half-Heusler PtTiGe, temperature: 300 / Boltzmann equation in PET-MAD (on a structure that the potential relaxed and DFT didn't) / mean lattice thermal conductivity at 300 K by the Boltzmann equation in a learned potential 27.10 W/(m K) / lattice thermal conductivity in its best direction at 300 K by the Boltzmann equation in a learned potential 27.10 W/(m K) / lattice thermal conductivity in its worst direction at 300 K by the Boltzmann equation in a learned potential 27.1 W/(m K) / ratio of the best direction's lattice thermal conductivity to the worst's at 300 K by the Boltzmann equation in a learned potential 1.00 / mean lattice thermal conductivity with one isotope of each element at 300 K by the Boltzmann equation in a learned potential 27.90 W/(m K) / mean width of the phonons, as a share of their frequency, at 300 K by the Boltzmann equation in a learned potential 0.5 %
orthorhombic ThCePbO6 (Imm2, No. 44) / r²SCAN+rVV10 / energy of formation -2.90 eV per atom
orthorhombic ZnLi4N2 (Immm, No. 71) / optB86b-vdW / energy of formation -0.44 eV per atom
rhombohedral OsRu3Si4 (R-3m, No. 166) / r²SCAN / computed band gap 0.00 eV
orthorhombic MoTe2O7 (Pmn21, No. 31) / r²SCAN, of the electrons alone, at long wavelengths / birefringence 0.111 / refractive index 2.089
rhombohedral Sr3(BO3)2 (strontium orthoborate) (R-3c, No. 167) / r²SCAN+rVV10 / net moment 0.00 μB per atom
triclinic ClOF3 (chlorine oxide trifluoride) (P-1, No. 2) / HSE / computed band gap 5.62 eV
tetragonal Al3Re2Si (P4mm, No. 99) / r²SCAN / density 9.59 g/cm³ / cohesive energy 5.48 eV/atom / states at Fermi level 0.593 per eV per atom
orthorhombic ScAgSrS3 (Cmcm, No. 63) / GGA-PBEsol / volume 20.6 Å³ per atom
rhombohedral LuSBr (R-3m, No. 166) / r²SCAN / energy of formation -2.12 eV per atom
CaCo2Si2 (I4/mmm), wavelength: 633, thickness: 10 / GGA-PBEsol / chroma C* 6 / share of sunlight that a flat surface absorbs 46 % / share of daylight that a film 10 nm thick passes 36 % / width of the hyperbolic range of photon energy 0.00 eV
orthorhombic InBa2SbSe5 (Cmc21, No. 36) / r²SCAN+rVV10 / hole mass in the heaviest direction 2.48 mₑ / holes' distance to the next band at their edge 0.58 eV / electrons' least distance to the next band, among the states near their edge 0.18 eV / holes' least distance to the next band, among the states near their edge 0.39 eV / distance from the electrons' edge to the other spin's 0.00 eV / distance from the holes' edge to the other spin's 0.00 eV
Sc2BeGe2 (Immm) / GGA-PBE / net moment 0.00 μB per atom
monoclinic SnCl2F2 (tin dichloride difluoride) (P2/c, No. 13) / rev-vdW-DF2 / net moment 0.00 μB per atom
monoclinic AcCN2Cl (P21/m, No. 11) / r²SCAN, of the electrons alone, at long wavelengths / refractive index 1.994 / birefringence 0.348
tetragonal Ba3Ge4Te (I4/mcm, No. 140) / r²SCAN / volume 33.9 Å³ per atom
orthorhombic NiZrAs (Pnma, No. 62) / HSE / computed band gap 0.00 eV
monoclinic PbSO3 (lead(II) sulfite) (P21/m, No. 11) / r²SCAN / volume 14.7 Å³ per atom [experimental value: volume = 14.77 Å³/atom (diffraction)]
monoclinic YTeCl (C2/m, No. 12) / r²SCAN+rVV10 / net moment 0.00 μB per atom
cubic BiLiCs2Cl6 (Fm-3m, No. 225) / r²SCAN+rVV10 / net moment 0.00 μB per atom
triclinic Nb4ErC5 (P-1, No. 2) / r²SCAN / energy of formation -0.63 eV per atom
orthorhombic SnPb2F6 (Pnma, No. 62) / r²SCAN+rVV10 / volume 15.9 Å³ per atom
tetragonal LuTe2 (P4/nmm, No. 129) / r²SCAN+rVV10 / width of the hyperbolic range of photon energy 1.27 eV / chroma C* 12 / lightness L* 59 / redness a* 7 / yellowness b* -11 / least plasma energy over polarisations 0.29 eV
orthorhombic Au2Ca (Imma, No. 74) / r²SCAN / share of sunlight that a flat surface absorbs 40 % / plasmonic quality −ε1/ε2 at 633 nm 0.16 / reflectance at 633 nm 48 % / transmittance of daylight through a film 10 nm thick 36 %